First-principles data

r2SCAN run on orthorhombic Co3Ga2Ge (100) surface in Cmmm, NSP calculation finished: WF = 4.84 eV
r2SCAN run on V6CoSi in Pm-3, (201) surface, no spin finished: WF = 4.39 eV
r2SCAN run on Fe3Co5 in Cmmm, (112) surface finished: WF = 4.36 eV
r2SCAN+rVV10 run on Y2ThN in Immm, (001) surface finished: WF = 3.23 eV
r2SCAN run on orthorhombic MoN2Na (100) surface in Pbca finished: WF = 3.42 eV
r2SCAN run on fcc gold (110) surface finished: WF = 5.01 eV [experiment: work function = 5.37 eV (fcc, (110) face)]
r2SCAN run on ScPtAl in Pnma, (112) surface finished: WF = 4.12 eV
r2SCAN run on cubic Fe3NiSi (100) surface in P2_13 finished: WF = 4.42 eV
r2SCAN run on orthorhombic AsNTi3 (130) surface in Cmcm finished: WF = 3.80 eV
r2SCAN run on TiPd2Cu in Pmmn, (100) surface finished: WF = 4.54 eV
r2SCAN run on orthorhombic Ni5Ta2 (010) surface in Ibam, NSP calculation finished: WF = 4.70 eV
r2SCAN run on tetragonal Co2GdSi2 (001) surface in I4/mmm finished: WF = 2.69 eV
LDA run on Cu5Au6 in Immm, (123) surface finished: WF = 5.31 eV
r2SCAN run on trigonal CoCuSb2 (0001) surface in P-3m1 finished: WF = 4.41 eV
r2SCAN+rVV10 run on tetragonal FeIr4 (120) surface in I4/m finished: WF = 4.84 eV
r2SCAN run on tetragonal AlRe2 (107) surface in I4/mmm finished: WF = 4.27 eV
PBEsol run on tetragonal SiZr3 (120) surface in P4_2/n finished: WF = 3.74 eV
r2SCAN run on orthorhombic Al2Hf3Pd3 (023) surface in Cmcm finished: WF = 3.83 eV
r2SCAN run on monoclinic CoGe2Sc2 (001) surface in C2/m finished: WF = 3.76 eV
r2SCAN+rVV10 run on B1 lanthanum monosulphide (100) surface finished: WF = 2.13 eV [experiment: LaS (phase not stated): work function = 3.73 eV (1500 K, thermionic emission)]
r2SCAN run on LaPd2Cu in Pnma, (110) surface finished: WF = 3.60 eV
r2SCAN run on orthorhombic GaLa2N (110) surface in Cmcm finished: WF = 2.57 eV
r2SCAN run on orthorhombic CuHfIr (110) surface in Imma finished: WF = 4.01 eV
r2SCAN run on hexagonal CaGaSm (10-13) surface in P6_3/mmc finished: WF = 3.04 eV
r2SCAN run on monoclinic CuPdS2 (20-1) surface in C2/m finished: WF = 6.08 eV
r2SCAN run on rhombohedral tetratin triphosphide (Sn4P3) in R-3m, (10-14) slab finished: WF = 4.26 eV
r2SCAN run on trigonal AlW2 (01-11) surface in P-3m1 finished: WF = 4.70 eV
r2SCAN run on rhombohedral Ga7Rb (0001) surface in R-3m finished: WF = 2.73 eV
r2SCAN run on SrIrIn2 in Cmcm, (041) surface finished: WF = 3.34 eV
r2SCAN run on cubic AgCu4Zr (100) surface in F-43m finished: WF = 4.47 eV
PBEsol run on hexagonal AcCaIn (21-30) surface in P6_3/mmc finished: WF = 3.12 eV
r2SCAN run on hexagonal Lu3Pt5 (10-10) surface in P-62m finished: WF = 4.07 eV